DFT results

| Formula | Space group | System | experiment | Functional | Remark | Result |
|---|---|---|---|---|---|---|
| InAlN₂ | P3m1 | - | - | PBEsol | doubtful | mean electronic relative permittivity 6.455; long-wavelength refractive index (mean over directions) 2.541 |
| HfSiC₂ | P6₃mc | - | - | SevenNet-0 (machine-learned potential) | without LO-TO splitting | highest zone-center phonon frequency 794 cm⁻¹ |
| BaSrZr2O6 | P4/mmm | P4/mmm order with 67% unlike pairs | - | PET-MAD-S 1.6 (machine-learned potential) | - | energy relative to the Fm-3m order -1.717 meV/atom |
| Al7As4Sb3 | R3m | - | - | optB88-vdW | - | hole mass (harmonic mean over directions) 0.248 m_e |
| Mg2ZnO3 | Immm | - | - | PBE | - | mean electron effective mass 0.30 electron masses |
| CdHgS₂ | P3m1 | - | - | Stillinger-Weber (force field) | - | shear modulus (Hill average) 32.37 GPa; Young's modulus (Hill average) 83.23 GPa; elastic constant C11 110.1 GPa; elastic constant C12 43.64 GPa; elastic constant C13 39.90 GPa; elastic constant C33 115.4 GPa |
| defect chalcopyrite mercury indium selenide | - | (001) biaxial strain, ε = +1.5% | - | PET-MAD-S 1.6 (machine-learned potential) | without LO-TO splitting | highest zone-center phonon frequency 209 cm⁻¹ |
| Sc₂LuAlO₆ | R3 | - | - | SevenNet-0 (machine-learned potential) | - | elastic constant C44 85.35 GPa; Poisson's ratio (Hill average) 0.304; longitudinal speed of sound in a polycrystal 7.182 km/s; transverse speed of sound in a polycrystal 3.808 km/s; elastic Debye temperature 561.1 K |
| HfTaN₂ | P6̄m2 | - | - | PBEsol | - | density 14.81 g/cm³; mean distance to the nearest neighbour 2.206 Å; lattice constant a 3.016 Å; lattice constant c 5.513 Å; mean distance from the Ta site to its 6 nearest neighbours 2.191 Å |
| ST12 germanium | - | - | Ge (diamond, Fd-3m): highest zone-centre phonon 300.7 cm⁻¹ (single crystal, 298 K, Raman scattering) | PBEsol | without LO-TO splitting | highest zone-center phonon frequency 283 cm⁻¹ |
| Ti₂VCN₂ | C2/m | (100) biaxial strain, ε = -1% | - | GFN1-xTB (tight binding) | - | energy relative to the unstrained cell 2.003 meV/atom; mean in-plane stress, positive in tension -4.319 GPa |
| HgZnSeTe | R3m | - | - | PBE | doubtful | elastic constant C44 14.37 GPa; Poisson's ratio (Hill average) 0.349; longitudinal speed of sound in a polycrystal 3.005 km/s; transverse speed of sound in a polycrystal 1.448 km/s; elastic Debye temperature 155.9 K |
| Nb₆Zn₇ | R3̄m | (0001) biaxial strain, ε = -3% | - | LDA | - | volume 14.2 Å³ per atom |
| YGa2AlN4 | Pm | - | - | MACE-MPA-0 (machine-learned potential) | - | volume 12.9 Å³ per atom |
| YAlO₃ (yttrium monoaluminate) | I4/mcm | - | - | GW (G₀W₀@PBE) | - | calculated smallest direct gap 5.533 eV |
| Ru₂GeSi | P2₁ | uniaxially strained by +1.5% along [010] | unstrained RuSi0.5Ge0.5 (alloy, P213): band gap 0.2 eV (electrical transport) | r2SCAN | doubtful: the gap is so narrow that the bands may be crossed or inverted | calculated band gap 0.14 eV |
| MnFe₂Ni | P4/mmm | uniaxially strained by +1% along [001] | - | LDA | doubtful | volume 10.0 Å³ per atom |
| Sn₃C₂Ge | P3m1 | - | - | r2SCAN | - | density of states within about 0.4 eV of the Fermi level 0.148 states/eV per atom |
| GaAl₂As₃ | Imm2 | (001) biaxial strain, ε = +3% | - | GFN1-xTB (tight binding) | - | energy relative to the unstrained cell 9.124 meV/atom; mean in-plane stress, positive in tension 2.074 GPa |
| Bi2S3 | R-3m | +0.75% biaxial strain in the (0001) plane | unstrained Bi2S3 (Pnma): volume 25.36 Å³/atom (diffraction) | r2SCAN+D3(BJ) | - | volume 26.3 Å³ per atom |
| Sn₂GeSiO₈ | C2/m | - | - | r2SCAN | - | density 6.295 g/cm³; mean distance to the nearest neighbour 1.870 Å; lattice constant a 9.010 Å; lattice constant b 5.988 Å; lattice constant c 10.12 Å; β of the conventional cell 115.7 ° |
| NbWS₄ | P6̄m2 | under 1 GPa | - | PBE+D3(BJ) | - | lattice constant a 3.213 Å; lattice constant c 11.86 Å; density 6.343 g/cm³; mean distance to the nearest neighbour 2.431 Å; mean distance from the Nb site to its 6 nearest neighbours 2.445 Å |
| ZnTlScO4 | R3m | - | - | PBE | - | volume 13.6 Å³ per atom |
| Pb₄S₂SeTe | Pm | (100) biaxial strain, ε = +0.75% | - | PBE | - | hole mass (harmonic mean over directions) 0.254 m_e |
| ilmenite-type potassium metaantimonate | - | - | - | r2SCAN+rVV10 | doubtful | hole mass (harmonic mean over directions) 4.068 m_e |
| SiGe | R3̄m | with the lattice vectors of SiSn | - | GFN1-xTB (tight binding) | - | bulk modulus 46 GPa |
| AgCu₃O₂ | Cmce | - | - | r2SCAN+D3(BJ) | - | hole mass (harmonic mean over directions) 0.522 m_e |
| GeBi2Se2Te2 | R3m | - | - | PBEsol | - | density 7.731 g/cm³; mean distance to the nearest neighbour 2.895 Å; lattice constant a 4.158 Å; lattice constant c 38.90 Å; mean distance from the Bi site to its 6 nearest neighbours 3.194 Å |
| GePb₃ | P4̄m2 | under 2 GPa | - | PBE | - | density of states within about 0.2 eV of the Fermi level 0.278 states/eV per atom |
| body-centered cubic elemental potassium | - | - | C44 1.88 GPa (single crystal), Poisson's ratio 0.35 (bcc, 298 K, annealed), longitudinal speed of sound 2600 m/s, or 2.6 km/s, transverse speed of sound 1230 m/s (at 12 MHz), Debye temperature 91 K (low-temperature value) | PBE+D3(BJ) | - | elastic constant C44 3.10 GPa; Poisson's ratio (Hill average) 0.341; longitudinal speed of sound in a polycrystal 2.547 km/s; transverse speed of sound in a polycrystal 1.252 km/s; elastic Debye temperature 102.2 K |
| hP12-tungsten diboride | P6₃/mmc | - | volume 8.91 Å³/atom (diffraction) | PBE | - | volume 9.3 Å³ per atom |
| TiZrTaV | Pmm2 | - | - | MACE-MPA-0 (machine-learned potential) | - | volume 17.8 Å³ per atom |